Simulation summary

With r2SCAN+rVV10 shifted to the HSE06 gap, we obtain for W2MoSe2S4 [P3m1] a calculated absorption threshold measured from the band-gap energy of 0.90 eV, an absorption threshold for vertical transitions at α = 10 μm⁻¹ of 2.16 eV, a linear absorption coefficient (direct transitions, 589 nm) of 8.7 per μm and a η_max of an ideal 0.5 μm thick solar cell (direct transitions only) of 11.8 %.

Calculations on C₂₄H₂₆Cd₂N₄O₁₀ [No. 2] with r2SCAN+rVV10 yield an occupation n_2p per C atom of 2.6, a normalized first moment of the occupied C 2p projected density of states about the VBM of -4.76 eV, an occupation n_2p per O atom of 4.8 and a normalized first moment of the occupied O 2p projected density of states about the VBM of -3.42 eV.

Calculations on Na₂O₂·8H₂O [No. 15] with DFT (r2SCAN) yield a r2SCAN band gap before spin-orbit correction of 4.40 eV.

With r2SCAN+rVV10, we obtain for Cs2YAgAt6 [Fm-3m] a calculated band gap of 2.3 eV.

With hybrid DFT (HSE06), we obtain for RhTaGe [No. 62] a calculated band gap in the presence of spin-orbit coupling of 0.00 eV.

With DFT (r2SCAN), we obtain for Ir₂YBa₃O₉ [No. 164] a volume per atom of 14 Å³ per atom. Experimentally, Ir2YBa3O9 (P63/mmc) has a volume of 14.62 Å³/atom (diffraction).

Calculations on Pt₄Tm₃ [No. 148] with DFT (r2SCAN) yield an elastic constant C11 of 168 GPa, an elastic constant C12 of 114 GPa, an elastic constant C13 of 103 GPa, an elastic constant C33 of 222 GPa, an elastic constant C44 of 36.6 GPa and an elastic constant C14 of 2.2 GPa.

Calculations on serrabrancaite (MnPO₄·H₂O) with r2SCAN+U yield a Bader volume averaged over Mn sites of 8.0 Å³, a Bader volume averaged over H sites of 1.5 Å³, a Bader volume averaged over P sites of 2.8 Å³ and a Bader volume averaged over O sites of 15.1 Å³.

Calculations on KPb2ScCl8 [P2/m] with r2SCAN+rVV10 yield a hole effective mass at 15° from the c* axis of 0.89 m₀, a hole effective mass at 15 degrees from the crystallographic a direction of 2.4 m₀ and a hole effective mass along the b axis of 4.1 m₀.

Calculations on RhMg₄La [No. 51] with DFT (r2SCAN) yield a dNN(La–Rh) of 2.60 Å, a dNN(Mg–Rh) of 2.70 Å and a smallest magnesium–magnesium separation d_min of 2.92 Å.

With r2SCAN+U, we obtain for Ir₄Cu₃O₁₂ [No. 204] a g(EF) of 0.42 per eV per atom.

Calculations on CsK2Na3Cl6 [C2/m] with r2SCAN + spin-orbit coupling yield a valence-band spin splitting of 0.00 meV, a valence-band spin-splitting constant of 0.00 eV Å, a CB spin splitting of 0.00 meV and a conduction-band spin-splitting constant α of 0.00 eV Å.